| compound | symmetry | measured | functional | result |
|---|---|---|---|---|
| La2Ir2Ge | C2/c, monoclinic | - | r²SCAN | reflectance dip wavelength 460 nm; reflectance at the dip 46 % |
| BaVO3 | Pm-3m | - | r²SCAN+U | interband part of Im ε(ω) at a photon energy of 0.5 eV 0.50; interband part of Im ε(ω) at a photon energy of 0.75 eV 0.10; interband part of Im ε(ω) at a photon energy of 1 eV 0.03; interband part of Im ε(ω) at a photon energy of 1.25 eV 0.01; interband part of Im ε(ω) at a photon energy of 1.5 eV 0.04; interband part of Im ε(ω) at a photon energy of 2 eV 0.17 |
| Yb2RuOsO6 | C2/m, monoclinic | - | r²SCAN | nearest-neighbour Os–O distance 1.98 angstrom; nearest-neighbour Ru–O distance 2.04 angstrom; nearest-neighbour Yb–O distance 2.25 angstrom |
| orpiment (As2S3) | P21/c | band gap = 2.7 eV (monoclinic alpha (orpiment), optical absorption) | HSE06 | calculated bandgap 2.72 eV |
| HfAuZn3 | Pnma | - | r²SCAN | formation energy per atom -0.23 eV per atom |
| Ti4Ru3Al | Pmmm | - | r²SCAN | unscreened Drude plasma frequency ħω_p 2.93 eV; lowest unscreened intraband plasma energy over electric-field directions 2.33 eV; ħω of the lowest plasmon 14.34 eV; percentage of solar radiation absorbed by an opaque slab 42 %; VLT (10 nm film) 14 %; bandwidth of hyperbolic dispersion 0.00 eV |
| Li3CrO4Cl | P4/nmm | - | r²SCAN | Cl quadrupolar coupling constant C_Q (absolute value) 2.73 MHz; highest Cl NQR frequency 1.37 MHz; EFG tensor eigenvalue V_zz for O 3.83 ×10²¹ V/m²; η_Q(O) 0.37; O quadrupolar coupling constant C_Q (absolute value) 2.37 MHz; highest O NQR frequency 0.693 MHz |
| CoGeTe | Pbca, orthorhombic | band gap = 0.6 eV (orthorhombic, approximate) | HSE06 | calculated minimum vertical gap between the valence and conduction bands 0.88 eV; bandgap calculated with spin–orbit coupling (SOC) 0.78 eV; calculated SOC-corrected minimum direct gap 0.85 eV |
| Rh3Pd2Pt4 | C2/m | - | r²SCAN | average volume per atom 14.8 Å³/atom |
| BaZn4Ge3 | P4/mmm, tetragonal | - | r²SCAN | L* value 78; CIELAB a* (+ red, − green) 0.00; yellowness (b*) -2; chroma (C*_ab) 2 |
| MnNpCl5 | C2/c, monoclinic | - | HSE06 | calculated bandgap 3.58 eV |
| MgRhB | P6_222, hexagonal | - | r²SCAN | absorptive part ε_2 of the interband dielectric function averaged from 800 to 2500 nm 24 |